Benchmark for MgBe2N2 (P-3m1)

Lattice constant c. Calculations give 5.066 Å with GGA-PBEsol, 5.015 Å with LDA, 5.05 Å with HSE06 and 5.06 Å with r²SCAN. Measurements give 5.088 Å (diffraction).

Lattice constant a. Calculations give 2.913 Å with LDA, 2.94 Å with GGA-PBEsol, 2.939 Å with r²SCAN and 2.931 Å with HSE06. Experiment gives 2.955 Å (diffraction).

Volume. Calculations give 7.52 Å³/atom with HSE06, 7.57 Å³/atom with r²SCAN, 7.878 Å³/atom with vdW-DF2, 7.589 Å³/atom with PET-OMAD-S (machine-learned potential), 7.5 Å³/atom with r2SCAN+D3(BJ)-ATM, 7.58 Å³/atom with the RPA on the volume (on r2SCAN's orbitals), 7.72 Å³/atom with GGA-PBE, 7.745 Å³/atom with PET-OMat-S (machine-learned potential), 7.499 Å³/atom with r2SCAN+D4, 7.469 Å³/atom with PET-OMat-S+D3(BJ) (machine-learned potential), 7.343 Å³/atom with LDA, 7.24 Å³/atom with HSE06+D3, 7.582 Å³/atom with GGA-PBEsol and 7.54 Å³/atom with r2SCAN+rVV10. Experiment gives 7.70 Å³/atom (diffraction).